Simulation summary

crystal  space group  case  theory  computed band gap [eV]  measured
tetragonal Cs2Cu2TiSe4  P4_2/mcm  external pressure of 0.5 GPa  GGA-PBEsol  1.30  -
ordered Sn0.5Ge0.5Te  -  2D sheet  GGA-PBEsol  0.66  -
orthorhombic ordered In0.4Ga0.4Al0.2N  Imm2  +2% biaxial strain parallel to (001)  GGA-PBE  0.94  -
orthorhombic TiMn2NbO8  Cmmm  keeping the TiV2NbO8 lattice  HSEsol  0.00  -
tetragonal PbZnH4  P4/mmm  -  SCAN  0.00  -
trigonal ordered Ga0.5Al0.5N  P3m1  P3m1 ordering, 12% unlike pairs  GGA-PBE  2.29  -
tetragonal ordered SnZr0.5Ti0.5O3  P4/mmm  keeping the Pb2ZrTiO6 lattice  GGA-PBEsol  1.14  -
cubic perovskite SrZrO3  -  +3% biaxial strain parallel to (111)  GW (G0W0 from PBE)  4.42  -
hexagonal ScTaP2  P-6m2  P-6m2 ordering, 30% unlike pairs  GGA-PBEsol  0.00  -
AlInGa2Sb4  Pm  +0.8% biaxial strain in the (001) plane  GGA-PBE  0.00  -
tetragonal ordered Ta0.5Nb0.5Al3  P4/mmm  -0.5% biaxial strain parallel to (001)  WC  0.00  -
orthorhombic GePb2O6  C222  -  r²SCAN0  3.01  -
trigonal In2GaSb3  P3m1  uniaxially strained by -1% along [0001]  GGA-PBE  0.00  -
Sn2SSe3  P-3m1  at 1.5 GPa  HSE06@PBE  1.23  -
tetragonal ordered Ba0.5Sr0.5TiO3  I4mm  -  r²SCANh  3.07  Ba0.5Sr0.5TiO3 (alloy, Pm-3m): optical gap = 3.2 eV (film, spin-coated at 8000 rpm on Si(100), annealed 850 C, reflectance Tauc plot)
trigonal ordered TaReSe0.5Te3.5  P3m1  -  GGA-PBEsol  0.00  -
trigonal ordered CdS0.5Se0.5  P3m1  -  GW (G0W0 from PBEsol)  1.45  -
BaZrPCl  R3m  -  GGA-PBE  0.00  -
KLaZr2O6  I-42m  at 4.5 GPa  HSE  5.57  -
Mg3Cu2O5  Immm  -  HSE  0.00  -
monoclinic SnSi2Ge3  Cm  Imm2 ordering  HSE06@PBE  0.80  -
SiGe  P63/mmc  -  PBE+SOC  0.00  Si0.5Ge0.5 (alloy, amorphous): optical gap = 1.43 eV (film, hydrogenated a-Si,Ge:H, about 50 at.% Ge, magnetron sputtered, Tauc plot)
monoclinic WPtSe4  P2/m  external pressure of 0.5 GPa  optB88-vdW  0.00  -
orthorhombic ordered InP0.4As0.6  Imm2  -0.75% biaxial strain parallel to (010)  HSE  0.73  InP0.4As0.6 (alloy, F-43m): band gap = 0.79 eV (film, 77 K, photoluminescence)
Ga5AlN6  P3m1  -  DFT-LDA  2.10  -
hexagonal Ru3Rh  P-6m2  -  WC  0.00  -
tetragonal ordered PbS0.25Se0.75  P4/mmm  -  r²SCAN  0.62  -
orthorhombic ordered Cd0.8Hg0.2Te  Imm2  uniaxially strained by +1% along [100]  HSE06@PBE  0.97  unstrained Cd0.8Hg0.2Te (alloy, F-43m): band gap = 1.05 eV (300 K, optical transmission)
ScAlN2  I41/amd  -  GGA-PBE  0.99  -
orthorhombic KNa5S6  Amm2  -  AM05  0.80  -
BaMgF2Br2  Cm  -  PBE0@PBE  6.12  -
rhombohedral CoPSe3  R-3  external pressure of 4 GPa  DFT-LDA  0.00  -